According to PBE+D3, InSbGaAl2As5 in Cm has a ΔHf of -0.22 eV per atom.

According to vdW-DF-C09, the (10-10) surface of BaZnO2 in P3121 (17.0 Å film) has an electron affinity χ of 1.59 eV.

At the rev-vdW-DF2 level, a nanosheet of ScGeSbTe4 in R3m, rhombohedral (1-layer slab) shows an average nearest-neighbor distance of 2.929 angstrom, a vertical height h between the lowest and highest atoms of 10.63 angstrom and a unit-cell parameter a of 4.187 angstrom.

According to PET-OMat-S (machine-learned potential), NbMnO4 in I-4m2, tetragonal (remark: doubtful: it relaxed to a cell whose proportions differ from the given one's by over 8%) has a mean atomic volume of 13.0 Å³ per atom.

According to PET-OMat-S (machine-learned potential), In_Li in LiPd3 in Pm-3m, cubic (1 in every 8 substituted) has a substitution energy E_sub of -0.46 eV.

At the DFT (r2SCAN) level, neutral Vac_Si in C54 TiSi2 (36 atoms/cell) shows a density of electronic states g(E) within roughly 0.4 eV on either side of the Fermi level of 0.403 states/eV per atom.

According to DFT-PBE, a neutral N vacancy (next to 6 Ti) in ZrTi2N3 in P-3m1 (24-atom cell, from the pure elements) has a formation energy E_f of 2.62 eV.

According to DFT-PBEsol, Hg2MgSTe2(11-20) in P3m1, trigonal (6.7-Å-thick slab) has an electron affinity χ of 4.26 eV.

At the WC level, CuCo(001) in P2/m, monoclinic (12.1-Å-thick slab) shows an electron work function of 5.03 eV.

According to PBE+D3(BJ), a nanosheet of Ga2TeSe in R3m, rhombohedral (N = 2 layers) (remark: doubtful) has an electron affinity χ of 3.87 eV.

At the hybrid DFT (HSE06) level, Se_Cl (next to 1 Ag and 5 Li) in AgLi4Cl5 in I4/mmm, tetragonal (Se doping level: 10%) (remark: doubtful) shows a calculated largest energy gap near the Fermi level of 2.850 eV.

At the r2SCAN+D3(BJ) level, a neutral Te vacancy (site 4 of 5) in MgZn4Te5 in Cm (30-atom cell, from the pure elements) (remark: doubtful: it includes the strain energy of another functional's geometry) shows a formation energy E_f of 3.50 eV.

According to DFT-PBE, the (100) surface of NbVO5 in Pmn21 (7.4 Å film) has an electron affinity χ of 4.91 eV.

According to HSE06@PBE, Cd2SeTe in R3m, rhombohedral has a calculated largest energy gap near the Fermi level of 1.022 eV and a calculated highest occupied to lowest unoccupied eigenvalue gap of 1.022 eV.

According to DFT-PBE, P_C in TiZrC2 in R-3m, rhombohedral (P doping level: 25%) has a density of electronic states g(E) within roughly 0.4 eV on either side of the Fermi level of 0.218 states/eV per atom.

According to DFT-PBE, Mn_Ga in wurtzite GaN in P63mc, hexagonal (1 in every 18 substituted) has a unit-cell parameter a of 3.219 angstrom, a c-axis lattice parameter of 5.254 angstrom, an average distance from the dopant site to its 4 nearest neighbors of 1.986 angstrom and a ΔV/V (per-atom volumes) of 0.119 %.

According to SevenNet-l3i5 (machine-learned potential), ZrGeO4 in I41/a, tetragonal has a mean atomic volume of 10.8 Å³ per atom. When it is measured, the volume is 10.41 Å³/atom (diffraction).

At the DFT (r2SCAN) level, GaAu(010) in Pnma, orthorhombic (3.7-Å-thick slab) shows an electron work function of 4.72 eV.

According to DFT-PBE, Cl_O in MnO in R-3m, rhombohedral (1 in every 14 substituted) has a unit-cell parameter a of 3.220 angstrom, a c-axis lattice parameter of 7.543 angstrom, an average distance from the dopant site to its 6 nearest neighbors of 2.523 angstrom and a ΔV/V (per-atom volumes) of 3.748 %.

According to RPBE, hexagonal CdCsBr3(10-10) (13.2-Å-thick slab) has an electron affinity χ of 2.48 eV.

According to DFT (LDA), Sn2TiS3Se3 in P3m1, trigonal has a ΔHf of -0.67 eV per atom.

According to PET-OMAD-S (machine-learned potential), As_Na in NaAu2 in Fd-3m, cubic (1 in every 8 substituted) has a substitution energy E_sub of 1.73 eV.

At the SCAN level, PbCa in P4/mmm, tetragonal shows a calculated bandgap energy of 0.00 eV.

According to PBE+D3(BJ), KSbS2(001) in C2/c, monoclinic (11.9-Å-thick slab) (remark: doubtful: it includes the strain energy of another functional's geometry) has a surface energy per unit area of 0.29 J/m2.